Mo3FeN4 (No. 10), uniaxial [010] strain of +3%, laterally clamped; RPBE; density of states N(E) averaged over approximately EF ± 0.2 eV: 0.614 states/eV per atom; spin polarization near EF: -0.39 %; maximum spin magnetic moment on a single atom: 2.869 μB
Sc2InN3 (Immm), +1.2% biaxial strain in the (001) plane; DFT-HSE06; theoretical minimum direct band gap: 2.962 eV
RbLuSe2 (No. 166), -1.5% [0001] uniaxial strain; DFT-PBEsol; volume per atom: 29 Å³/atom [measured: unstrained RbLuSe2 (R-3m): volume = 29.06 Å³/atom (153 K, diffraction)]
Te2As2S (No. 12), ε_biax = +2.4% in the (100) plane; GLLB-SC; theoretical minimum direct band gap: 0.560 eV